First-principles data

With LDA (VWN), we obtain for CaCdO2 (P4/mmm) a computed smallest direct gap of 1.188 eV. As measured, Cd0.5Ca0.5O (alloy, Fm-3m) has an optical gap of 2.83 eV. Calculations on EuFeCo3C (P6/mmm) with PBE+U yield a maximum local spin moment of 6.720 μ_B. With MS2, we obtain for Pd5NiTe6 (P-3m1) (under uniaxial strain of -1.5% in the [0001] direction) a D(E) averaged from about 0.4 eV below to about 0.4 eV above EF of 0.561 states/eV per atom. Calculations on Si3C2Ge (Cmc2_1) (at p = 8 GPa) with PBE+rVV10L (remark: doubtful) yield a D(E) averaged from about 0.4 eV below to about 0.4 eV above EF of 0.213 states/eV per atom. With MACE-MPA-0+D3(BJ) (machine-learned potential), we obtain for hafnium titanate (HfTiO4) (Pc) (under uniaxial strain of -1% in the [100] direction) an E_strained − E_unstrained of 0.935 meV per atom and an axial stress under uniaxial loading (tensile positive) of -2.739 GPa. Calculations on Cd4Mg2S3Se3 (P-3m1) with MACE-MPA-0 (machine-learned potential) yield a Hill shear modulus of 27.93 GPa, a VRH Young's modulus of 73.06 GPa, a c11 of 102.4 GPa, a c12 of 44.73 GPa, a c13 of 42.94 GPa and a c33 of 104.0 GPa. With GFN1-xTB (tight binding), we obtain for W4Se7Te (P3m1) (+3% isotropic strain within the (0001) plane) a computed smallest direct gap of 1.422 eV. Calculations on Sc2AlN3 (P-3m1) (+2% uniaxial strain along [11-20]) with rVV10 yield a computed energy band gap of 0.37 eV.